First-principles data

ScBi2GaO6 (space group R-3, #148)
functional: HSE06
calculated lowest direct bandgap: 3.970 eV

LiInSe2 (space group Pna21, #33), ε_biax = -3% in the (010) plane, all other strains zero
functional: PBEsol
calculated lowest direct bandgap: 1.738 eV
experiment: unstrained LiInSe2 (Pna21): band gap = 2.83 eV (300 K, UV-vis-NIR transmission)

orthorhombic GeS (space group Pnma)
functional: HSE06@PBE
calculated lowest direct bandgap: 1.770 eV
experiment: smallest direct gap = 1.6 eV (single crystal, room-temperature absorption)

K2Na3Ag3Se4 (space group Cm, #8)
functional: HSE06@PBE
calculated lowest direct bandgap: 1.798 eV

PbMgS2 (space group P3m1)
functional: HSE06@PBE
calculated lowest direct bandgap: 2.327 eV

ZnSnO2 (space group P4mm, #99), 2 GPa
functional: PBE+D3
calculated lowest direct bandgap: 1.632 eV

PdS (space group P42/mmc, #131)
functional: HSE06
calculated lowest direct bandgap: 1.136 eV
experiment: PdS (P42/m): band gap = 1.6 eV

BaTi2O5 (space group C2/m, #12), biaxial ε∥ = +3%, (001) plane
functional: HSE03
calculated lowest direct bandgap: 3.377 eV

orthorhombic MgSiN2 (space group Pna21), +2% biaxial strain in the (010) plane, other dimensions held
functional: RPBE
calculated lowest direct bandgap: 4.221 eV
experiment: MgSiN2 (Pna21): smallest direct gap = 6.35 eV (film, optical transmittance)

Li2HfN2 (space group P-3m1, #164)
functional: GW (G0W0 from PBE)
calculated lowest direct bandgap: 3.670 eV

P4S5 (space group P21/m), at 2 GPa
functional: PBEsol+D3(BJ)
calculated lowest direct bandgap: 1.998 eV

HgSiCS (space group P3m1)
functional: LDA
remark: doubtful: the gap is so narrow that the bands may be crossed or inverted
calculated lowest direct bandgap: 0.163 eV

B1 RbCl
functional: r²SCAN+rVV10
calculated lowest direct bandgap: 5.525 eV
experiment: band gap = 8.5 eV (rock salt, mostly low-temperature values)

α-Bi2SeO5 (space group Aem2), -4.5% biaxial strain in the (100) plane
functional: LDA
calculated lowest direct bandgap: 2.771 eV

ZrAsBr, nanosheet, ε_biax = +2% in plane
functional: HSE06
calculated lowest direct bandgap: 2.707 eV

CsRbGe2Cl6 (space group Pm, #6)
functional: PBEsol
calculated lowest direct bandgap: 3.600 eV

AgYS2 (space group R-3m, #166), with the lattice vectors of NaYS2
functional: HSE06@PBE
calculated lowest direct bandgap: 3.741 eV

zinc-blende SnC (space group F-43m), at 8 GPa
functional: HSE06
calculated lowest direct bandgap: 1.826 eV

B4NP2As (space group Amm2, #38)
functional: PBE
remark: doubtful: the gap is so narrow that the bands may be crossed or inverted
calculated lowest direct bandgap: 0.105 eV

Ga2TeSe (space group P63mc, #186)
functional: LDA
calculated lowest direct bandgap: 0.313 eV
experiment: GaTe0.5Se0.5 (alloy, monoclinic, C2/m): band gap = 1.8 eV (nanostructure, photoluminescence)

Tl2BiSbSe4 (space group C2/m), +2% biaxial strain in the (010) plane, other dimensions held
functional: HSEsol
remark: doubtful: the gap is so narrow that the bands may be crossed or inverted
calculated lowest direct bandgap: 0.135 eV

MgZn4S5 (space group R3m)
functional: r2SCAN
calculated lowest direct bandgap: 2.829 eV

YScGa2O6 (space group P-3m1), +3% biaxial strain in the (10-10) plane, other dimensions held
functional: LDA
calculated lowest direct bandgap: 2.396 eV

Cu2ZnSnSe4 (space group I-42m), at 8 GPa
functional: PBE0
calculated lowest direct bandgap: 1.525 eV
experiment: Cu2ZnSnSe4 (tetragonal, I-4) at ambient pressure: band gap = 1.0 eV

pyrochlore Lu2Zr2O7
functional: PW91
calculated lowest direct bandgap: 2.184 eV

InAl2PAs2 (space group Imm2, #44)
functional: HSE06@PBE
calculated lowest direct bandgap: 2.022 eV

AuCuO (space group Cmme, #67)
functional: HSE06
remark: doubtful: the step to a band edge, which was taken from another method's bands, may not hold here
calculated lowest direct bandgap: 1.385 eV

InAlSb2 (space group I-42d), +1% biaxial strain in the (001) plane
functional: PBE+D3
calculated lowest direct bandgap: 0.447 eV

Cs2LiInF6 (space group Fm-3m, #225)
functional: HSE06@PBE
calculated lowest direct bandgap: 7.418 eV

HfZrO4 (space group Pmmn, #59), biaxial ε∥ = -2%, (001) plane
functional: vdW-DF-cx
calculated lowest direct bandgap: 4.281 eV

CaZn3S4 (space group Amm2, #38)
functional: PBEsol+D3
calculated lowest direct bandgap: 1.851 eV

SnSiO4 (space group Cmmm, #65), -0.5% uniaxial strain parallel to [001]
functional: PBEsol
calculated lowest direct bandgap: 2.167 eV